Calculated properties

HSE predicts that NaAsSeS (Pm, monoclinic) has a calculated lowest direct bandgap of 0.73 eV.
r²SCAN gives YLi<sub>3</sub>O<sub>3</sub> (Pm-3m, cubic) a magnetic moment of 0.0 Bohr magnetons per atom.
r²SCAN gives CrNaK<sub>2</sub>As<sub>2</sub> (C2/m, monoclinic) a D<sub>calc</sub> of 2.86 g/cm³, an energy relative to the most stable decomposition products of 28 meV atom⁻¹, a cohesive energy per atom of 2.45 eV/atom and a DOS(E<sub>F</sub>) of 0.27 per eV per atom.
r²SCAN predicts that Pa2U (P63mc) has a D<sub>calc</sub> of 16.74 g/cm³, an energy relative to the most stable decomposition products of 120 meV atom⁻¹, a cohesive energy per atom of 5.95 eV/atom and a DOS(E<sub>F</sub>) of 2.17 per eV per atom.
r²SCAN+U predicts that Al2VO4(PO4) (P3221) has a cell volume per atom of 14 Å3/atom.
r²SCAN gives CuCsCl<sub>2</sub> (Cmcm, orthorhombic) a cell volume per atom of 27 Å3/atom.
GGA-PBE predicts that Cs2Hg3Sn2 (I213) has a cell volume per atom of 45 Å3/atom.
evGW0 from PBE predicts that Bi<sub>2</sub>Ge<sub>3</sub>Te<sub>6</sub> (R-3m, rhombohedral) has an evGW0 direct band gap of 0.94 eV. Experimentally, it has a band gap of 0.24 eV (0 K, intrinsic conductivity against temperature).
r²SCAN gives Pd3Sb (P63/m) a formation enthalpy of -0.4 eV/atom.
r²SCAN gives Th2AlAs (Pmmn) (no spin) a cell volume per atom of 27 Å3/atom.
r²SCAN+rVV10 gives Be<sub>2</sub>RbCN<sub>3</sub> (Amm2, orthorhombic) a formation enthalpy of -0.8 eV/atom.
GGA-PBE predicts that HoLuS2 (R-3m) has a D<sub>calc</sub> of 8.35 g/cm³, an energy relative to the most stable decomposition products of -2 meV atom⁻¹ and a DOS(E<sub>F</sub>) of 0.44 per eV per atom.
r²SCAN+U predicts that TaMo2O6 (P42nm) has a formation enthalpy of -2.5 eV/atom.
HSE predicts that TaCuRb<sub>2</sub>S<sub>4</sub> (Fddd, orthorhombic) has a calculated lowest direct bandgap of 3.60 eV.
r²SCAN+rVV10 gives ferric bromide (R-3, rhombohedral) a magnetic moment of 0.0 Bohr magnetons per atom.
GGA-PBE predicts that hafnium orthosilicate (P6<sub>4</sub>22, hexagonal) has a formation enthalpy of -2.9 eV/atom. Experimentally, HfSiO4 (I41/amd) has a formation enthalpy of -2050 kJ/mol, or -3.542 eV/atom (powder, 298 K, drop solution calorimetry).